First-principles data

At the r2SCAN level, CuIrO₂ (No. 8) shows a cell volume per atom of 11.0 Å^3/atom.
At the r²SCAN+U+rVV10 level, MoO₇Ta₂ (No. 15) shows a cell volume per atom of 11.7 Å^3/atom.
At the HSE06 level, BaRh2SiS6 (P-1) shows a cell volume per atom of 22.3 Å^3/atom.
According to r²SCANh, Cs₈In₆O₂₆Si₇ (No. 8) has a cell volume per atom of 17.1 Å^3/atom.
At the r²SCAN+U+rVV10 level, CO₅SbTi (No. 11) shows a cell volume per atom of 12.9 Å^3/atom.
At the r²SCAN+rVV10 level, ITe₂Tl₅ (No. 140) shows a cell volume per atom of 34.3 Å^3/atom.
At the r²SCAN+rVV10 level, Ir₂O₇Sn (No. 6) shows a cell volume per atom of 11.5 Å^3/atom.
When BiO4V (Pbcn) is measured, the volume is 13.51 Å³/atom (diffraction). According to r2SCAN, BiO₄V (No. 40) has a cell volume per atom of 17.8 Å^3/atom.
According to r2SCAN, Co₂CuO₄ (No. 141) has a cell volume per atom of 9.2 Å^3/atom.
According to HSE06, Rb2Bi3Sc2TiOs3O18 (P3) has a cell volume per atom of 13.3 Å^3/atom.
According to r²SCAN+rVV10, CO₆PtSn (No. 31) has a cell volume per atom of 11.9 Å^3/atom.
According to r2SCAN, Ba2Nb2O5 (P4/mmm) has a cell volume per atom of 15.4 Å^3/atom.
At the r2SCAN level, MgB12H10 (Imma) shows a cell volume per atom of 12.6 Å^3/atom.
According to r2SCAN, TaWRe (I4mm) has a cell volume per atom of 16.1 Å^3/atom.
According to r²SCAN+rVV10, HfNiTe₄ (No. 13) has a cell volume per atom of 27.6 Å^3/atom.
At the r²SCAN+rVV10 level, Pt2TeSe4 (Fd-3m) shows a cell volume per atom of 24.6 Å^3/atom.
According to r2SCAN, CoFeSb (No. 216) has a cell volume per atom of 16.1 Å^3/atom.
According to r2SCAN, FIr₂O₃ (No. 2) has a cell volume per atom of 11.4 Å^3/atom.
At the r2SCAN level, HfMnGe (P-62m) shows a cell volume per atom of 16.6 Å^3/atom.
At the r²SCAN+U level, CrFe₂LuO₆ (No. 1) shows a cell volume per atom of 10.6 Å^3/atom.
In experiments on FeO4W (P2/c), the volume is 11.25 Å³/atom (diffraction). According to r²SCAN+U, ferberite (FeO₄W) has a cell volume per atom of 11.3 Å^3/atom.
According to HSE06, Ag4WO5 (I-4) has a cell volume per atom of 18.8 Å^3/atom.
According to r2SCAN, Mg₂O₄Tc (No. 44) has a cell volume per atom of 10.9 Å^3/atom.
According to r²SCAN+rVV10, Mg2NiP2 (Cmmm) has a cell volume per atom of 16.2 Å^3/atom.